Computed values

TPSS predicts that Zn_As⁰ in zinc diarsenide (ZnAs₂) (space group #98) (24-atom cell, Zn-rich) (remark: doubtful: it includes the strain energy of another functional's geometry) has a defect formation energy of 1.68 eV.

GGA-PBEsol predicts that Nᵢ⁰ in Ba₂GaBi₅ intermetallic (space group #107) (32-atom cell) has a near-Fermi-level density of states (DOS, window half-width ≈ 0.4 eV) of 0.480 states/eV per atom.

LDA gives a Pb₅SSe₃Te(010) slab (space group #8) (6.5 Å film) an ionization energy of 4.88 eV.

r²SCAN predicts that Se substituting for S (next to 2 La and 4 Y) in La3Y5S8 (space group R-3m) (1 in 16) has a substitutional energy of 0.52 eV.

In the lab, GaS (3-layer polytype, R-3m) shows a band gap of 2.55 eV (film, room-temperature photoluminescence). PBE0 predicts that gallium(II) sulfide (GaS) (space group #166) has a computed widest gap in the density of states around EF of 3.106 eV and a computed energy separation between the highest filled and lowest empty states of 3.106 eV.

mBEEF gives palladium selenide (Pd₃Se) (space group #1) a near-Fermi-level density of states (DOS, window half-width ≈ 0.4 eV) of 0.451 states/eV per atom.

GGA-PBEsol gives a thin film exposing the (100) face of iridium nickel boride (IrNi₃B₂) (about 11 Å thick ({111} on the underlying cubic axes)) a length of lattice vector a of 3.506 Å, a cell parameter along the b axis of 6.031 Å, a mean nearest-neighbour distance of 2.077 Å and a height difference Δz between the highest and lowest atoms of 9.841 Å.

HSE06 gives Te substituting for Cl in LuWO4Cl (space group P-1) (1 in 4) a computed energy separation between the highest filled and lowest empty states of 1.757 eV, a cell spin magnetic moment of 1 μ_B and a max. atomic spin moment ms of 0.600 μ_B.